Ag5NiSn2 (Pm) (+1% biaxial strain in the (100) plane) was studied in SevenNet-0 (machine-learned potential), where its average volume per atom equals 18.4 A^3/atom.
Within GGA-PBEsol, BaPbZr2O6 (Amm2) (-3% biaxial strain in the (100) plane, other dimensions held) (remark: doubtful) is found to have an orientationally averaged effective hole mass (harmonic average) of 1.384 m_e.
tetragonal nickel (Ni) (No. 139) (pressurized to 8 GPa) was studied in AM05, where its average volume per atom equals 10.1 A^3/atom. As measured, Ni (Fm-3m) at ambient pressure has a volume of 10.94 Å³/atom (293 K, diffraction).
Within r2SCAN+rVV10, orthorhombic cesium lead bromide (No. 62) is found to have a m_e* of 0.70 m_e.
wurtz-stannite Li2CdSnS4 (ε_biax = +1.5% in the (010) plane) was studied in r²SCAN, where its orientationally averaged effective hole mass (harmonic average) equals 0.715 m_e, its energy difference ΔE with respect to the unstrained lattice equals 2.088 meV per atom and its avg. in-plane stress (+ = tension) equals 1.063 GPa.
tetragonal BaAl2TiO6 (No. 123) (using the BaAl2ZrO6 cell parameters) was studied in HSE, where its calculated energy gap equals 1.26 eV.
Within revPBE+D3(BJ), tetragonal RbNaPb2I6 (No. 123) is found to have a m_e* of 0.14 m_e.
Within GGA-PBE, tetragonal HfMoS4 (No. 115) is found to have a magnetization M of 0.33 Bohr magnetons per atom.
Within GGA-PBE, a two-dimensional structure of ordered Sn0.5Ge0.5S2 is found to have an electron affinity (EA) of 5.58 eV.
Within GGA-PBEsol, cubic Sr2NiMoSe6 (No. 225) is found to have a D(E) averaged from about 0.2 eV below to about 0.2 eV above E_F of 0.808 states/eV per atom, a spin polarization ratio near the Fermi energy of 18.20 % and a largest atomic spin magnetic moment of 0.696 Bohr magnetons.
trigonal MgCd2SeTe2 (No. 156) (-1.6% strain applied along the [1-100] axis) was studied in GGA-PBEsol, where its energy difference ΔE with respect to the unstrained lattice equals 1.109 meV per atom and its uniaxial tensile stress (negative in compression) equals -0.644 GPa.
monoclinic PtPd2NiSi4 (No. 6) was studied in MACE-MPA-0 (machine-learned potential), where its enthalpy of formation equals -0.57 eV/atom.
Within LAK, rhombohedral Zn3Al2S6 (No. 146) (remark: doubtful: it includes the strain energy of another functional's geometry) is found to have an enthalpy of formation of -1.19 eV/atom.
hexagonal HfAgSn (No. 189) was studied in GGA-PBEsol, where its D(E) averaged from about 0.2 eV below to about 0.2 eV above E_F equals 0.765 states/eV per atom, its Hill shear modulus equals 33.70 GPa, its E_VRH equals 92.22 GPa, its c11 equals 151.5 GPa, its c12 equals 91.01 GPa and its c13 equals 108.2 GPa.
Within r2SCAN+SOC, C15 MgZn2 (No. 227) is found to have an average volume per atom of 16.0 A^3/atom. In experiments on MgZn2 (P63/mmc), the volume is 16.23 Å³/atom (diffraction).
Within HSE06@PBE, LaOI (P4/nmm) is found to have a calculated direct gap E_g,dir of 5.128 eV. Experimentally, it has an optical gap of 4.82 eV (powder, diffuse reflectance edge).
hexagonal indium monotelluride (InTe) (No. 194) (-0.75% strain applied along the [11-20] axis) was studied in PBE+D3(BJ), where its calculated energy gap equals 0.26 eV. Experimentally, InTe (P63/mmc) has a band gap of 2.1 eV (film, 1 layer, scanning tunnelling spectroscopy).
tetragonal MgAl2ZrO6 (No. 123) was studied in MACE-MPA-0 (machine-learned potential), where its c44 equals 113.5 GPa.
Within GGA-PBEsol, rhombohedral GeSc2Se2Te2 (No. 160) is found to have a D(E) averaged from about 0.2 eV below to about 0.2 eV above E_F of 0.765 states/eV per atom.
Within GFN1-xTB (tight binding), monoclinic CoPtNi2Si4 (No. 6) (+2% strain applied along the [001] axis) (remark: doubtful: it relaxed to a cell whose proportions differ from the given one's by over 8%) is found to have an energy difference ΔE with respect to the unstrained lattice of 1.679 meV per atom and a uniaxial tensile stress (negative in compression) of 1.823 GPa.
Within Tersoff (force field), hexagonal-diamond Ge (P63/mmc) is found to have an average volume per atom of 22.6 A^3/atom. Experiment gives Ge (Fd-3m) a volume of 22.63 Å³/atom (298 K, diffraction).
Within GGA-PBEsol, trigonal Cu2MnN2 (No. 164) is found to have a calculated energy gap of 0.00 eV.
Within GGA-PBEsol, cubic praseodymium hexaboride (PrB6) (No. 221) (remark: not the ground state) is found to have an a-axis lattice constant of 4.100 Å, a crystallographic density D_x of 4.956 g/cm3 and a ⟨d_NN⟩ of 1.830 Å. As measured, it has a = 4.121 Å (CaB6 type) and a density of 4.85 g/cm³ (cubic, CsCl type).
rhombohedral MgInAlO4 (No. 160) (-1% strain applied along the [1-100] axis) was studied in GGA-PBEsol, where its a-axis lattice constant equals 3.263 Å, its lattice constant c equals 25.23 Å, its crystallographic density D_x equals 4.892 g/cm3, its ⟨d_NN⟩ equals 1.941 Å, its distance from oxygen to the closest atom in its first coordination shell equals 1.861 Å and its d_max from O to its first coordination shell equals 2.180 Å.
Within GGA-PBEsol, monoclinic Cr2AlAs (No. 4) (ε_biax = -3% in the (100) plane) (remark: doubtful) is found to have an energy difference ΔE with respect to the unstrained lattice of 23.83 meV per atom.
Within GGA-PBEsol, a two-dimensional structure of lead selenite (PbSeO3) (strained +1.5% along both in-plane axes) is found to have an electron affinity (EA) of 2.34 eV.
cubic MnFeCo6 (No. 225) was studied in MEAM (force field), where its lowest zone-center optical phonon frequency (negative if imaginary) equals 121.4 1/cm.
Within GGA-PBE, CaAl2Si2O8 (P-3c1) is found to have a calculated direct gap E_g,dir of 4.732 eV.
MoSeTe (P-6m2) was studied in PBE+D3(BJ), where its lowest zone-center optical phonon frequency (negative if imaginary) equals 31.68 1/cm.
Within GGA-PBEsol, monoclinic NbTi3O8 (No. 10) (ε_biax = +0.5% in the (010) plane) is found to have an a-axis lattice constant of 4.680 Å, a cell length b of 2.943 Å, a lattice constant c of 9.368 Å, a crystallographic density D_x of 4.690 g/cm3, a ⟨d_NN⟩ of 1.967 Å and a distance from titanium to the closest atom in its first coordination shell of 1.931 Å.
Within GGA-PBE, cubic Mn3RhN (No. 221) (pressurized to 12 GPa) is found to have a D(E) averaged from about 0.2 eV below to about 0.2 eV above E_F of 1.298 states/eV per atom.
GeZr2NbO8 (P-4m2) was studied in GGA-PBEsol, where its crystallographic density D_x equals 6.103 g/cm3, its ⟨d_NN⟩ equals 2.000 Å, its a-axis lattice constant equals 3.523 Å, its lattice constant c equals 10.43 Å and its ⟨d_NN⟩ (Ge site, 4-fold coordination) equals 1.983 Å.